Computed values

AlB2N2P (P3m1, no. 156), biaxially strained by -1% in the (0001) plane by DFT-PBEsol => V/N 9 A^3/atom
MgHgSe2 (P3m1) by PET-MAD-S 1.6 (machine-learned potential) => V/N 28 A^3/atom
zincblende gallium antimonide by PET-MAD-S 1.6 (machine-learned potential) => V/N 29 A^3/atom
C4Ta3Ti (P4/mmm, no. 123) by DFT-PBEsol => V/N 11 A^3/atom
yttrium dicarbide (YC2) (P6/mmm, no. 191) by PET-OMAD-S (machine-learned potential) (remark: doubtful: it relaxed to a cell whose proportions differ from the given one's by over 8%) => V/N 10 A^3/atom [expt.: YC2 (I4/mmm): volume 13.95 Å³/atom (diffraction)]
InGaAlN3 (P3m1), -0.8% biaxial strain in the (0001) plane by DFT-PBEsol => V/N 12 A^3/atom
AgCuIn2Te4 (I-4, no. 82) by DFT (LDA) => V/N 30 A^3/atom
alpha-Zr (P63/mmc) by DFT-PBEsol => V/N 22 A^3/atom [expt.: volume 23.28 Å³/atom (diffraction)]
rocksalt hafnium mononitride (Fm-3m, no. 225), ε_[001] = +3%, uniaxial by DFT (r2SCAN) => V/N 12 A^3/atom [expt.: unstrained HfN (Fm-3m): volume 11.53 Å³/atom (diffraction)]
ordered ZnS0.5Te0.5 (P3m1, no. 156), biaxially strained by -3% in the (0001) plane by MACE-MPA-0+D3(BJ) (machine-learned potential) => V/N 23 A^3/atom
B3 magnesium telluride by PBE+D3 => V/N 34 A^3/atom [expt.: MgTe (P63mc): volume 32.42 Å³/atom (diffraction)]
AlB2-type yttrium diboride by DFT-PBE => V/N 12 A^3/atom [expt.: volume 12.12 Å³/atom (diffraction)]
rocksalt titanium monocarbide by GFN1-xTB (tight binding) => V/N 10 A^3/atom [expt.: volume 10.13 Å³/atom (diffraction)]
hexagonal magnesium diboride, at a pressure of 20 GPa by WC => V/N 9 A^3/atom [expt.: MgB2 (P6/mmm) at ambient pressure: volume 9.68 Å³/atom (diffraction)]
Ni2AgGe (Fm-3m) by DFT (r2SCAN) => V/N 13 A^3/atom
barium trisulfide (BaS3) (P-421m, no. 113) by PET-OMAD-S (machine-learned potential) => V/N 24 A^3/atom [expt.: BaS3 (P21212): volume 24.16 Å³/atom (diffraction)]
AlB2-type niobium diboride, at a pressure of 4 GPa by SevenNet-l3i5 (machine-learned potential) => V/N 9 A^3/atom
gray tin (tin), at a pressure of 2 GPa by DFT-PBE => V/N 35 A^3/atom [expt.: Sn (Fd-3m) at ambient pressure: volume 34.19 Å³/atom (diffraction)]
CuTaW2 (P4mm) by optB88-vdW => V/N 16 A^3/atom
CTiZr (R3m, no. 160) by MACE-MPA-0 (machine-learned potential) => V/N 15 A^3/atom
molybdenum (Mo) (Im-3m, no. 229), biaxially strained by +1.6% in the (001) plane by PET-OMat-S (machine-learned potential) => V/N 16 A^3/atom [expt.: unstrained Mo (Im-3m): volume 15.57 Å³/atom (diffraction)]
ordered K0.25Na0.75Br (Pm-3m, no. 221) by DFT-PBEsol => V/N 29 A^3/atom
rhodium disulfide (RhS2) (P42/mnm, no. 136) by DFT-PBEsol => V/N 17 A^3/atom [expt.: RhS2 (Pa-3): volume 14.52 Å³/atom (diffraction)]
AsAuBa (P-6m2, no. 187) by MS2 => V/N 27 A^3/atom